Simulation summary

crystal; symmetry; system; theory; result; lab value
CuSbCl2I2; P3m1; at 3 GPa; PBE+D3(BJ); density of electronic states g(E) within roughly 0.2 eV on either side of the Fermi level 0.570 states/eV per atom; -
TiMoCN; P3m1, No. 156; uniaxial strain ∥ [0001]: -0.5%; PBE; "a-axis lattice constant 2.955 angstrom; cell parameter along the c axis 5.459 angstrom; crystallographic density D_x 6.831 g/cc; avg. NN distance r_NN 2.153 angstrom; shortest Mo–X distance (X in the first shell) 2.169 angstrom; largest Mo–ligand distance in the first coordination shell 2.239 angstrom"; -
cubic lead(II) zirconate; -; -; PBE; average volume per atom 14.7 Å³/atom; PbZrO3 (Pbam): volume = 14.27 Å³/atom (100 K, diffraction)
Ge3Ta5C5Sn3; P3m1, No. 156; external pressure of 4 GPa; rev-vdW-DF2; density of electronic states g(E) within roughly 0.4 eV on either side of the Fermi level 0.527 states/eV per atom; -